DFT results

According to HSE06, Ge1 Ni1 Pd1 in P4/nmm has a ΔEf of -0.58 eV per atom.
According to r²SCAN, NbTa2Mo3 in Cmm2 has a ΔEf of -0.04 eV per atom.
At the PBEsol level, Ga1 Ru1 Zn1 in Pmmm shows a ΔEf of -0.16 eV per atom.
According to HSE06, SrCaAg2Au2Si4 in C222 has a ΔEf of -0.37 eV per atom.
According to HSE06, C3 Ge1 Nb1 Si2 Sn1 in Cm has a ΔEf of 0.40 eV per atom.
At the BEEF-vdW level, H1 Li1 Pt1 in P4/mmm shows a ΔEf of -0.33 eV per atom.
According to PET-OMat-S (machine-learned potential), BaCuGe3 in I4mm has a ΔEf of -0.35 eV per atom.
At the MACE-MPA-0 (machine-learned potential) level, Al1 Cu1 Y1 in C2/m shows a ΔEf of -0.43 eV per atom.
According to rev-vdW-DF2, Al3 Ca1 Ir2 in P4/mmm has a ΔEf of -0.62 eV per atom.
According to r²SCAN, PdAuO2 in P63/mmc has a ΔEf of 0.10 eV per atom.
Measurements on RhAl (Pm-3m) find a formation enthalpy of -212.7 kJ/mol, or -1.102 eV/atom (powder, direct synthesis calorimetry). According to LAK, rhodium aluminide in P4/mmm has a ΔEf of -1.13 eV per atom.
According to LDA, RbAg2F3 in Immm has a ΔEf of -1.72 eV per atom.
At the PET-MAD-S 1.6 (machine-learned potential) level, Al7 As1 P6 in R3m shows a ΔEf of -0.72 eV per atom.
Measurements on InAsO4 (phase not stated) find a formation enthalpy of -233.8 kcal/mol (298 K). According to PBEsol, indium arsenate in Cmcm has a ΔEf of -1.45 eV per atom.
According to r²SCAN, TiGa in Amm2 has a ΔEf of -0.46 eV per atom.
According to PBEsol, Mg2Zn3SSe4 in R3m has a ΔEf of -0.91 eV per atom.